Simulation summary

## Cu2ZnSiS2Te2 (space group Fmm2)
PBEsol results
formation energy: -0.31 eV/atom

## EuSeO3Cl (space group Pnma)
v2-sregTM results
density of states within about 0.4 eV of the Fermi level: 0.642 states/eV per atom
spin polarisation near the Fermi level: 97.18 %
largest spin moment on one atom: 5.946 μB

## Sr2Mn3As2O2 (space group I4/mmm)
PBEsol results
lattice constant a: 3.899 Å
lattice constant c: 18.43 Å
density: 6.188 g/cm³
mean distance to the nearest neighbour: 2.285 Å
shortest distance between two atoms: 1.949 Å
experiment: a = 4.16 Å

## Li2ZnSi (space group P-3m1), Ga substituting for Zn, 1 in 18
PET-MAD-S 1.6 (machine-learned potential) results
substitution energy: 0.07 eV

## intermetallic LaIrGa3 (space group I4mm), (100) surface plane, 4.3 Å film
r2SCAN results
mean distance to the nearest neighbour: 2.574 Å
distance between the film's outermost nuclei: 2.969 Å
shortest distance between two atoms: 2.467 Å

## intermetallic Ca2PtAu (space group Amm2), (010) surface plane, 5.8 Å film
LDA results
work function: 3.35 eV

## intermetallic RhNiCu2 (space group C2/m), (010) surface plane, 3.8 Å film
r2SCAN results
net magnetic moment: 0.41 μB/atom

## CuI2Br (space group P21/m), (110) surface, 11.2 Å film
PET-MAD-S 1.6 (machine-learned potential) results
surface energy: 0.14 J/m2